Computed values

AsIn2P (space group No. 156) / PBE / C44: 22.49 GPa / polycrystalline Poisson's ratio ν (Hill average): 0.282 / hardness (Vickers, empirical estimate): 4.068 GPa / longitudinal sound speed in the polycrystalline material: 4.225 km s⁻¹ / vt (polycrystal): 2.328 km s⁻¹ / Debye temperature from elastic wave velocities: 254.3 K
SnCSi6 (space group R3m) / LDA / C44: 58.35 GPa / polycrystalline Poisson's ratio ν (Hill average): 0.246 / hardness (Vickers, empirical estimate): 9.546 GPa / longitudinal sound speed in the polycrystalline material: 7.394 km s⁻¹ / vt (polycrystal): 4.292 km s⁻¹ / Debye temperature from elastic wave velocities: 540.0 K
AsGa3P2 (space group No. 119), at the lattice parameters of In3P2As / PET-OMAD-S (machine-learned potential) / C44: 36.37 GPa / polycrystalline Poisson's ratio ν (Hill average): 0.024 / longitudinal sound speed in the polycrystalline material: 4.299 km s⁻¹ / vt (polycrystal): 3.002 km s⁻¹ / Debye temperature from elastic wave velocities: 326.4 K
bcc rubidium / revPBE / C44: 1.79 GPa / polycrystalline Poisson's ratio ν (Hill average): 0.348 [experimental value: C44 = 1.71 GPa (cubic, single crystal, 170 K), Poisson's ratio = 0.292 (bcc)]
Al5Cu3HgMn3 (space group No. 99) / MACE-MPA-0 (machine-learned potential) / C44: 69.70 GPa
TiTa3Co8 (space group P-4m2) / MACE-MPA-0 (machine-learned potential) / C44: 83.61 GPa / polycrystalline Poisson's ratio ν (Hill average): 0.350 / longitudinal sound speed in the polycrystalline material: 5.287 km s⁻¹ / vt (polycrystal): 2.542 km s⁻¹ / Debye temperature from elastic wave velocities: 365.0 K
CoNiO6Ti2 (space group No. 146) / MACE-MPA-0 (machine-learned potential) / C44: 64.52 GPa
C3Hf2NZr2 (space group No. 166) / PET-OMat-S (machine-learned potential) / C44: 171.3 GPa / polycrystalline Poisson's ratio ν (Hill average): 0.211 / longitudinal sound speed in the polycrystalline material: 6.801 km s⁻¹ / vt (polycrystal): 4.114 km s⁻¹ / Debye temperature from elastic wave velocities: 582.1 K
In2SSe (space group No. 187) / PET-OMat-S+D3(BJ) (machine-learned potential) / C44: 10.36 GPa / polycrystalline Poisson's ratio ν (Hill average): 0.278
TaNiAl2 (space group I4/mmm) / PET-OMat-S (machine-learned potential) / C44: 33.07 GPa / polycrystalline Poisson's ratio ν (Hill average): 0.408 / longitudinal sound speed in the polycrystalline material: 4.626 km s⁻¹ / vt (polycrystal): 1.827 km s⁻¹ / Debye temperature from elastic wave velocities: 250.8 K
CdPt2Se3 (space group No. 164) / PET-OMat-S (machine-learned potential) / C44: 20.26 GPa / polycrystalline Poisson's ratio ν (Hill average): 0.306 / longitudinal sound speed in the polycrystalline material: 3.058 km s⁻¹ / vt (polycrystal): 1.617 km s⁻¹ / Debye temperature from elastic wave velocities: 192.7 K
tetragonal germanium dioxide, pressurized to 8 GPa / BLYP+D3 / C44: 138.9 GPa [experimental value: GeO2 (P42/mnm) at ambient pressure: C44 = 161.5 GPa (single crystal, ultrasonics)]